DFT results

PET-OMat-S+D3(BJ) (machine-learned potential) gives a phosphorus substitutional on sulfur (P_S) in ordered ZnS0.5Se0.5 (P63mc, No. 186) (1 out of 8) an energy of substitution of 2.0 eV.
PBEsol predicts that HfZr7O16 (P1) has a formation energy of -3.6 eV atom⁻¹.
PBEsol predicts that TiRu2Cu (P4/mmm) has an average volume per atom of 13 Å³ per atom.
rev-vdW-DF2 gives CdGeHf2Cl12 (R-3m, No. 166) an average volume per atom of 35 Å³ per atom.
WC gives a neutral Te vacancy (site 3 of 4) in Ge5STe4 (Cm) (30-atom cell) (remark: doubtful) a computed widest DOS gap near the Fermi level EF of 0.336 eV.
LDA predicts that a film, in (10-10) orientation, of VP (vanadium phosphide) (around 8 angstroms thick, outermost phosphorus swapped out for arsenic) (remark: doubtful) has an electron work function of 5.0 eV.
PBE gives In2NP (P3m1, No. 156) a cell parameter a of 3.879 Å, a c of 6.443 Å, a density of 5.432 g cm⁻³, a mean nearest-neighbor separation of 2.296 Å and a minimum interatomic distance of 2.192 Å.
BLYP predicts that a neutral Hf vacancy in HfZr2CN2 (P3m1) (24-atom cell, from the pure elements) (remark: doubtful: it includes the strain energy of another functional's geometry) has a formation enthalpy of 4.0 eV.
LDA predicts that SnGeSTe (R3m) has a computed widest DOS gap near the Fermi level EF of 0.382 eV and a computed energy gap between occupied and unoccupied states of 0.382 eV.
r²SCAN+D4 gives the (11-20) surface of Hg3Zn2SeTe4 (R3m) (6.6 Å film) a computed direct gap Eg,dir of 1.427 eV.
r²SCAN gives intermetallic AuCuSn2 (11-20) (P-6m2, No. 187) (d_slab = 6.3 Å) (remark: doubtful: it includes the strain energy of another functional's geometry) a surface energy per unit area of 0.8 J m⁻².
PW91 gives Ge5C3 (P-43m, No. 215) a formation energy of 0.6 eV atom⁻¹.
PBE gives intermetallic TiNb2Al9 (C2/m, No. 12) an average DOS within approximately ±0.4 eV of the Fermi level of 0.281 states/eV per atom.
PBEsol gives a film, in (11-20) orientation, of YAlO3 (yttrium aluminum oxide) (approximately 8 Å thick, indexed in the ordered unit cell, with S on the outermost O sites) an ionization energy of 7.4 eV.
Measurements on InAs (F-43m) find an ionisation energy of 5.3 eV (photoemission threshold). PBE0+D3(BJ) predicts that wurtzite InAs (10-10) (P63mc, No. 186) (d_slab = 11.2 Å) has an ionization energy of 5.6 eV.
PBE predicts that GaB5As6 (Cm, No. 8) has a computed widest DOS gap near the Fermi level EF of 0.528 eV and a computed energy gap between occupied and unoccupied states of 0.528 eV.
LDA predicts that CdSiSeTe2 (R3m, No. 160) has a formation energy of -0.1 eV atom⁻¹.
LDA predicts that the (11-20) facet of YScAlN3 (yttrium scandium aluminum nitride) (P3m1, No. 156) (d_slab = 7.9 Å) has a mean nearest-neighbor separation of 2.046 Å, a geometric slab thickness excluding atomic radii of 6.817 Å and a minimum interatomic distance of 1.857 Å.
PBEsol predicts that beta-GaAlO3 (100) (d_slab = 11.8 Å) has an ionization energy of 7.2 eV.
PBE gives a film, in (111) orientation, of CaCl2 (calcium chloride) (around 8 angstroms thick, outermost chlorine swapped out for fluorine) an electron affinity of 1.6 eV.
r²SCAN predicts that the (100) surface of HfO2 (P42/nmc) (5.4 Å film) has a surface energy per unit area of 2.0 J m⁻².
PET-OMat-S (machine-learned potential) predicts that the (010) surface of W3GeSi5 (Fmm2) (13.7 Å film) has a surface energy per unit area of 2.0 J m⁻².
r²SCAN gives the (010) facet of TiWSi4 (titanium tungsten silicide) (Amm2, No. 38) (d_slab = 10.0 Å) (remark: doubtful: it includes the strain energy of another functional's geometry) a surface energy per unit area of 1.8 J m⁻².
r²SCAN gives ZnCuSTe (11-20) (R3m, No. 160) (d_slab = 5.7 Å) a mean nearest-neighbor separation of 2.308 Å, a geometric slab thickness excluding atomic radii of 4.191 Å and a minimum interatomic distance of 2.178 Å.
In the lab, the (100) surface of Ga2O3 (C2/m) shows an electron affinity of 4 eV (single crystal, (100) face, photoemission spectroscopy). PBE predicts that β-Ga2O3 (100) (d_slab = 17.9 Å) has an electron affinity of 4.8 eV.
PBEsol gives the (10-10) facet of CsCaBr3 (cesium calcium bromide) (P63/mmc, No. 194) (d_slab = 20.0 Å) a computed energy gap of 4.2 eV.
PBE predicts that Pb substituting for Pt in Mo6IrPt (Pm-3) (1 in 4) (remark: doubtful: the average over energy may be far from the value at the Fermi level itself, and can even change the other way) has an average DOS within approximately ±0.4 eV of the Fermi level of 1.045 states/eV per atom.
PBE+rVV10L gives a neutral arsenic self-interstitial (As_i) in ordered Ga0.8Al0.2As (Cm, No. 8) (30-atom supercell, referenced to the pure elements) (remark: doubtful: it includes the strain energy of another functional's geometry) a formation enthalpy of 3.7 eV.
PBEsol gives ordered ScTa0.5Nb0.5O4 (Immm, No. 71) a polycrystalline shear wave velocity of 4.035 km s⁻¹ and a Debye characteristic temperature from elastic data of 589.1 K.
As measured, Ni (Fm-3m) has a mean surface energy of 1.9 J/m² (at high temperature, weighted wire creep). PBE gives hcp Ni (0001) (d_slab = 4.0 Å) (remark: doubtful: it includes the strain energy of another functional's geometry) a surface energy per unit area of 1.8 J m⁻².
PBE predicts that intermetallic LaNi4Pt (Cmmm, No. 65) has an average DOS within approximately ±0.4 eV of the Fermi level of 1.066 states/eV per atom, a spin polarization around the Fermi energy of -30.01 %, a maximum local spin moment of 0.401 μ_B and an enthalpy of mixing ΔH_mix from the P6/mmm end members LaNi5 and LaPt5 of -72.22 meV/atom.
PBEsol gives the neutral nitrogen vacancy (V_N) (site 4 of 4) in ordered Ge1.5Si1.5N4 (C2, No. 5) (28-atom supercell, referenced to the pure elements) (remark: doubtful: it includes the strain energy of another functional's geometry) a formation enthalpy of 4.1 eV.